{"formula": "AlB2-type ZrB2", "sg": "P6/mmm, no. 191", "xc": "GGA-PBE", "enthalpy of formation [eV/atom]": -1.03, "expt.": "formation enthalpy -322.59 kJ/mol (298 K)"}
{"formula": "MgCdSe2", "sg": "R-3m, no. 166", "case": "on the lattice of MgZnSe2", "xc": "GGA-PBEsol", "incompressibility [GPa]": 105}
{"formula": "HfZrSi2", "sg": "P21/m, no. 11", "case": "+1% biaxial strain in the (001) plane", "xc": "WC", "atomic volume [A^3/atom]": 17.3}
{"formula": "LiH", "sg": "Fm-3m, no. 225", "case": "-1% biaxial strain in the (001) plane", "xc": "GGA-PBEsol", "density [g/cc]": 0.857, "average nearest-neighbour interatomic distance [angstrom]": 1.967, "shortest center-to-vertex distance in the Li coordination polyhedron [angstrom]": 1.967, "distance from Li to its farthest first-shell neighbor [angstrom]": 1.991, "εzz (z normal to the (001) plane) [%]": 0.223, "expt.": "unstrained LiH (cubic, Fm-3m): density 0.776 g/cm³ (298 K)"}
{"formula": "MnBi2Te4", "case": "sheet, -0.8% biaxial strain in its plane", "xc": "GGA-PBEsol", "net magnetic moment μ [μB/atom]": 0.71}
{"formula": "NiTiO3", "sg": "R3c", "xc": "GGA-PBEsol", "enthalpy of formation [eV/atom]": -2.18, "expt.": "NiTiO3 (trigonal): formation enthalpy -1202.1 kJ/mol (298 K)"}
{"formula": "rutile TaO2", "xc": "GGA-PBEsol", "atomic volume [A^3/atom]": 11.7, "expt.": "TaO2 (I41/a): volume 11.31 Å³/atom (diffraction)"}
{"formula": "GaAl2Sb3", "sg": "Cc, no. 9", "xc": "GGA-PBE", "enthalpy of formation [eV/atom]": -0.16}
{"formula": "BAl5N6", "sg": "R32, no. 155", "xc": "LAK", "remark": "doubtful: it includes the strain energy of another functional's geometry", "enthalpy of formation [eV/atom]": -1.29}
{"formula": "MnI2", "sg": "C2/m, no. 12", "xc": "LDA", "remark": "doubtful", "conduction-band effective mass [m₀]": 1.29}
{"formula": "YLaSi2O7", "sg": "C2, no. 5", "xc": "GGA-PBEsol", "atomic volume [A^3/atom]": 13.6}
{"formula": "RbBiF4", "sg": "R-3m", "xc": "r²SCAN", "lowest optical-branch frequency at the BZ center (negative for an imaginary mode) [cm⁻¹]": 52.94}